HSE06 run on N8 Si5 Sr2 (Pmn2_1) finished: calculated least direct gap = 4.50 eV, calculated band gap with spin-orbit coupling = 4.46 eV [experiment: optical gap 4.68 eV (at an unstated temperature, by diffuse reflection, on a powder), optical gap 4.4 eV (approximate, reflection spectrum)]
r²SCAN run on Hf4 N5 Ti1 (100) (I4/m) finished: work function = 2.7 eV
r²SCAN run on Na2Pd3Pt3GeSi3 (Cmmm) finished: volume = 17 Å³ per atom
r²SCAN run on Ag2 Ba5 O14 P2 Te1 (0001) (R-3m) finished: surface energy = 0.6 J/m²
r²SCAN, averaged at 300 K, over all directions run on Be1 S2 Zn1 (I-42d) finished: mean hole mass = 0.79 mₑ
r²SCAN+rVV10 run on LiInHfS4 (P4122), (111) surface finished: surface energy = 0.7 J/m²
r²SCAN+rVV10 run on Al1 In2 N3 (Cc) finished: energy of formation = -0.6 eV per atom
r²SCAN run on Ir2 K1 O12 Sr3 Ta2 (Pn-3) finished: volume = 13 Å³ per atom
r²SCANh run on Be1 N2 Zr1 (P3m1) finished: net moment = 0.0 μB per atom
r²SCAN run on Ga1 In3 N2 Ni8 (100) (P2_1/m), no spin (remark: perhaps lowered by a distortion) finished: surface energy = 1.1 J/m²
PBEsol run on alpha-PbO2-type GeO2 (Pbcn) finished: mean surface energy of the equilibrium shape = 1.29 J/m², share of the equilibrium shape on its main form of face = 32 %, flatness of the equilibrium shape = 1.13, elongation of the equilibrium shape = 1.04, sphericity of the equilibrium shape = 0.95, formation energy of a 5 nm particle = -1.618 eV per atom
r²SCAN+rVV10 run on As1 Bi1 O3 (P2_1/c) finished: net moment = 0.0 μB per atom
HSE06 run on Ba7 K1 Sb3 Te3 (R3) finished: calculated least direct gap = 1.75 eV, calculated band gap with spin-orbit coupling = 1.58 eV
HSE06 run on Lu2WO6 (P2/c), no spin finished: calculated band gap = 4.8 eV
r²SCAN run on Ag2 Be1 O4 (P4/nmm) finished: electronic permittivity by r2SCAN = 9.05
r²SCAN run on beryllium carbonate (P4_122) finished: energy of formation = -2.1 eV per atom [experiment: BeCO3 (phase not stated): formation enthalpy -1025.1 kJ/mol, or -2.1248 eV/atom (298.15 K)]